Calculated properties

compound  symmetry  system  functional  remark  result  expt.
cubic rubidium hexafluoromanganate(IV)  -  -1.6% (111) biaxial strain  HSEsol  -  highest spin magnetic moment among all atomic sites 2.893 μ_B  -
SeSn2Te  -  freestanding sheet  rev-vdW-DF2  -  IP 4.2 eV  -
N3TaTiW  Pm  -  LDA  -  D(E) averaged from about 0.4 eV below to about 0.4 eV above E_F 0.216 states/eV per atom  -
CdCsKSe2  P-4m2  -  vdW-DF-C09  -  calculated energy gap 0.8 eV  -
BN (boron nitride)  F-43m  -  LDA  without LO-TO splitting  maximum zone-center phonon frequency (no LO-TO splitting) 1077 cm-1  highest zone-centre phonon 1056 cm⁻¹ (zinc blende (cubic), Raman scattering)
HfSn3O8  P-4m2  at 8 GPa  PBE  -  mean atomic volume 11 Å3/atom  -
GeSi2  C2/m  +2.4% uniaxial strain along [100]  GFN1-xTB (tight binding)  without LO-TO splitting  maximum zone-center phonon frequency (no LO-TO splitting) 427 cm-1  -
La2LuO6Y  Pm  -  r²SCAN  doubtful  average electron effective mass 0.75 m0  -
NbW2MoSe8  Imm2  at 3 GPa  PBE+D3(BJ)  -  calculated energy gap 0.0 eV  -
Ba2LuNbO6  Fm-3m  -  PBE  -  mean atomic volume 15 Å3/atom  -
MnP-type palladium monogermanide  Pnma  ε_[100] = -1%, uniaxial  PBE  -  mean atomic volume 17 Å3/atom  unstrained PdGe (Pnma): volume 15.75 Å³/atom (diffraction)
LiMg2  P-3m1  -  PBEsol  -  calculated energy gap 0.0 eV  -
Ba2BiNbO6  Amm2  -  r²SCAN  -  mean atomic volume 17 Å3/atom  -
Hf5N6Zr  P-6m2  -3% (0001) biaxial strain  PET-MAD-S 1.6 (machine-learned potential)  -  strain energy 36.59 meV atom⁻¹; mean in-plane stress σ_∥ (positive = tensile) -18.48 GPa  -
CsCl-type ruthenium monosilicide  Pm-3m  +1% (001) biaxial strain  optB88-vdW  -  lowest optical phonon frequency at Γ (imaginary shown as negative) 179.8 cm-1  -
CdHgTe2  P3m1  -  r²SCAN  -  calculated minimum vertical band gap 0.190 eV  -
PbSnF4 (lead tin fluoride)  C2221  -2% (010) biaxial strain  r²SCAN  -  mean atomic volume 17 Å3/atom  -
wolframite-type magnesium tungstate  -  +1.6% (100) biaxial strain  LDA  -  calculated minimum vertical band gap 3.297 eV  unstrained MgWO4 (P2/c): band gap 4.95 eV (77 K, excitation threshold of thermally stimulated luminescence)
AgZn2GaO4  P2/m  at 6 GPa  PBEsol  -  m_h* (harmonic average over directions) 0.570 m0  -
K5LiSe3  P-62m  at 2 GPa  PET-MAD-S 1.6 (machine-learned potential)  -  mean atomic volume 31 Å3/atom  -
Cd2HfO6Sn  P4/m  -  MACE-MPA-0 (machine-learned potential)  -  single-crystal elastic constant C44 63.99 GPa; Poisson's ratio (Voigt–Reuss–Hill average) 0.308; isotropic aggregate V_P 5.810 km/s; transverse wave speed c_T in a polycrystalline solid 3.060 km/s; elastic Debye temperature θ_D 434.7 K  -
CuGaSeTe  I212121  -  LDA  -  mean atomic volume 23 Å3/atom  -
MoO6W  P4cc  -1.5% (100) biaxial strain  PBEsol  -  lowest optical phonon frequency at Γ (imaginary shown as negative) -193.1 cm-1  -
CaS6SrW2  P4/mmm  -  PBE  -  mean atomic volume 22 Å3/atom  -
Cd3Mg5Se8  P222  -  PBEsol  -  average electron effective mass 0.15 m0  -
zinc-blende tin carbide  -  -  HSE06@PBE  -  calculated energy gap 1.5 eV  -
Hf3N8W5  Pmm2  -  WC  doubtful: it includes the strain energy of another functional's geometry  formation energy -1.1 eV atom⁻¹  -
BiAs  R3m  -  PBEsol  -  a 4.182 Å; lattice constant c 10.75 Å; mass density 8.684 g/cc; mean nearest-neighbor separation 2.830 Å  -
CuAu-ordered AlAs2Ga  P-4m2  ε_[100] = +1%, uniaxial  LDA  -  mean atomic volume 22 Å3/atom  -
PbSn4Te5  I4/mmm  -  r²SCAN  -  a 4.533 Å; lattice constant c 32.02 Å; mass density 6.663 g/cc; mean nearest-neighbor separation 3.176 Å; shortest Te–neighbor distance in the first coordination shell 3.161 Å; maximum first-shell Te–neighbour separation r_max 3.257 Å  -
MnC2O6  P21/c  spins ferromagnetic  LDA  -  total magnetic moment per atom 0.3 μB/atom  -
O5SnW  Pm  sheared by +1.5% between the [001] and [010] axes  PBEsol  doubtful: the cells may differ in a second way, such as a distortion that only some of them made, so their differences needn't come from the stated change  mean nearest-neighbor separation 1.887 Å  -